DFT results

Calculations on BaPbBO3Br (space group No. 143) with optB88-vdW yield a formation energy of -2.52 eV atom⁻¹.

Calculations on Mo2Nb3N5 (space group No. 187) with HSE (remark: doubtful: it includes the strain energy of another functional's geometry) yield a formation energy of -0.85 eV atom⁻¹.

In the lab, Si3N4 (P31c) shows an optical gap of 5.6 eV (powder, diffuse reflectance edge). With GW (G0W0@r²SCAN), we obtain for α-silicon nitride (space group No. 159) a calculated E_g of 6.55 eV.

Measurements on unstrained FePt3 (Pm-3m) find a volume of 14.42 Å³/atom (diffraction). Calculations on L12 FePt3 (space group No. 221) (-1.6% (001) biaxial strain) with r²SCAN (remark: not the ground state) yield a volume per atom of 14.5 Å³ per atom.

With optB88-vdW, we obtain for NaLiTa2S4 (space group P-3m1) a formation energy of -1.55 eV atom⁻¹.

With DFT-LDA, we obtain for MgGeS3 (space group No. 148) an effective mass of electrons of 0.45 m_e.

Calculations on CrNi2Ag (space group No. 123) (under 10 GPa) with HSE yield a mean density of states in a window of roughly ±0.2 eV centred on E_F of 0.502 states/eV per atom and a ⟨v_F⟩ of 4.488 10⁵ m/s.

With r²SCAN, we obtain for TlPbTeI (space group R3m) (remark: without LO-TO splitting) an ω_max(Γ) of 109 cm⁻¹.

Calculations on OsGaIn (space group No. 107) with r²SCAN (remark: without LO-TO splitting) yield an ω_max(Γ) of 231 cm⁻¹.

Calculations on LuRhPtAu (space group No. 47) with HSE yield a mean density of states in a window of roughly ±0.2 eV centred on E_F of 0.469 states/eV per atom, a ⟨v_F⟩ of 5.243 10⁵ m/s, a Voigt–Reuss–Hill shear modulus of 76.09 GPa, a Young's modulus E in the Hill approximation of 198.5 GPa, a Hill-averaged Poisson ratio of 0.304 and a v_L (polycrystal) of 4.056 km/s.

With GGA-PBEsol, we obtain for Na2LaTlI6 (space group No. 146) (under 3 GPa) a lowest zone-centre optic mode frequency (negative when imaginary) of 20.56 cm⁻¹, a ⟨ε_∞⟩ of 4.876, a directionally averaged long-wavelength refractive index of 2.208 and a linear birefringence (e-ray index minus o-ray index) of -0.014.

Calculations on CsNCO (space group No. 160) with vdW-DF2 yield a volume per atom of 27.6 Å³ per atom.

Calculations on HgGeF6 (space group No. 148) with HSE yield an elastic stiffness coefficient c33 of 44.65 GPa, an elastic stiffness coefficient c44 of 20.12 GPa, a Hill-averaged Poisson ratio of 0.203, a v_L (polycrystal) of 2.449 km/s, an isotropic aggregate V_S of 1.496 km/s and a Θ_D (elastic) of 200.9 K.

With rMS-RPBEl, we obtain for Mo2CSi (space group No. 25) a mean density of states in a window of roughly ±0.2 eV centred on E_F of 0.475 states/eV per atom and a ⟨v_F⟩ of 4.071 10⁵ m/s.

Calculations on ordered Ge0.5Si2.5N4 (space group No. 216) (under 6 GPa) with r²SCAN (remark: without LO-TO splitting) yield an ω_max(Γ) of 1015 cm⁻¹.

With PET-MAD-S 1.6 (machine-learned potential), we obtain for Ag5BiF8 (space group No. 12) (constrained to the Ag5InF8 lattice) (remark: without LO-TO splitting) an ω_max(Γ) of 422 cm⁻¹.

With PBEsol+SOC, we obtain for V4S3O3 (space group No. 5) a net magnetic moment μ of 0.80 μ_B/atom.

With GGA-PBEsol, we obtain for BaMgZrSe4 (space group No. 125) a hole effective mass (harmonic mean over directions) of 0.799 m_e, a Voigt–Reuss–Hill shear modulus of 11.69 GPa, a Young's modulus E in the Hill approximation of 30.39 GPa, an elastic stiffness coefficient c11 of 48.89 GPa and an elastic stiffness coefficient c12 of 8.30 GPa.

Calculations on BeHgS2 (space group No. 122) with r²SCAN yield a formation energy of -0.68 eV atom⁻¹.

With GGA-PBEsol, we obtain for Zr4AgCu (space group No. 123) a volume per atom of 19.6 Å³ per atom.

Calculations on zinc blende cadmium selenide (ε_[111] = -2.4%, uniaxial) with WC yield a strain energy per atom of 3.444 meV per atom and an applied uniaxial stress (σ > 0 for tension) of -1.331 GPa.

Calculations on Pd2CuZn5 (space group No. 139) with MACE-MPA-0 (machine-learned potential) yield a bulk elastic modulus of 114 GPa.

With GGA-PBEsol, we obtain for NiSn2 (space group No. 140) a mean density of states in a window of roughly ±0.2 eV centred on E_F of 0.473 states/eV per atom, a ħω_p (directional average) of 5.657 eV, an in-plane Drude plasma frequency of 5.710 eV, a bare c-axis plasma frequency ω_p,c of 5.548 eV, a ρ × λ (directional average) of 11.81 10⁻¹⁶ Ω m² and a product of resistivity and electron mean free path in the ab plane of 11.95 10⁻¹⁶ Ω m².

With r²SCAN+D3(BJ), we obtain for Hf2PtSe3STe2 (space group Cm) a mean separation ⟨d⟩ between hafnium and its 6 closest neighbors of 2.741 Å.